Simulation summary

HSE gives AuBa2As in #225 a computed band gap of 0.9 eV.
r²SCAN gives KCsBr2 in #166 a computed band gap of 4.9 eV.
HSE gives SnKH in #40 (ε_biax = -3% in the (001) plane) (remark: doubtful: the cells may differ in a second way, such as a distortion that only some of them made, so their differences needn't come from the stated change) a computed band gap of 1.4 eV.
DD-r2SCANH predicts that CO2 in Pa-3 has a computed band gap of 12.2 eV.
rVV10 gives Sn5Si3 in #38 a computed band gap of 0.0 eV.
M11 gives Ga6Se5S in P3m1 (+2.4% uniaxial strain along [1-100]) a computed band gap of 5.9 eV.
M05-2X predicts that Zn2Cd3Mg3O8 in #99 has a computed band gap of 5.2 eV.
HSE12+SOC predicts that Sc3Ga2N5 in #160 (cell parameters taken from Ga2Al3N5) has a computed band gap of 4.5 eV.
HSE predicts that Cu2AuBiSe4 in I-42m has a computed band gap of 0.0 eV.
HSE gives PbZnP2 in #122 a computed band gap of 0.6 eV.
vdW-DF2 predicts that InLa5 in #123 has a computed band gap of 0.0 eV.
vdW-DF predicts that InAgTiMg in #99 has a computed band gap of 0.0 eV.
HISS predicts that Cd4MgSe5 in #160 has a computed band gap of 2.1 eV.
HSE gives GaMn2AgTe4 in #121 (cell parameters taken from AgMn2InTe4) a computed band gap of 2.0 eV.
HSE predicts that GaMnV in #107 (cell parameters taken from VMnAl) has a computed band gap of 0.0 eV.
HSE predicts that Sr2Y2NaAgSe6 in Amm2 has a computed band gap of 2.3 eV.
optB86b-vdW predicts that KGeO3 in #99 has a computed band gap of 0.0 eV.
HISS predicts that Ru2Zr2Ca in #139 has a computed band gap of 0.0 eV.
vdW-DF-C09 gives SnSi3 in #115 a computed band gap of 0.2 eV.
r2SCAN0 gives Mo2BaK2O8 in #166 (under uniaxial strain of +2% in the [1-100] direction) a computed band gap of 7.1 eV.
sX-LDA predicts that In in #63 has a computed band gap of 0.0 eV. In experiments on In (I4/mmm), the band gap is 0 eV (a metal, no gap).
TPSSh gives InGaN2 in #31 (cell parameters taken from ScInN2) a computed band gap of 0.4 eV. In the lab, In0.5Ga0.5N (alloy, wurtzite, P63mc) shows a band gap of 1.75 eV (film, 295 K, optical absorption).
HSE predicts that AlGaIn2O6 in #187 (at 10 gigapascals) has a computed band gap of 3.9 eV.
rev-vdW-DF2 predicts that V2ZrB6 in #191 has a computed band gap of 0.0 eV.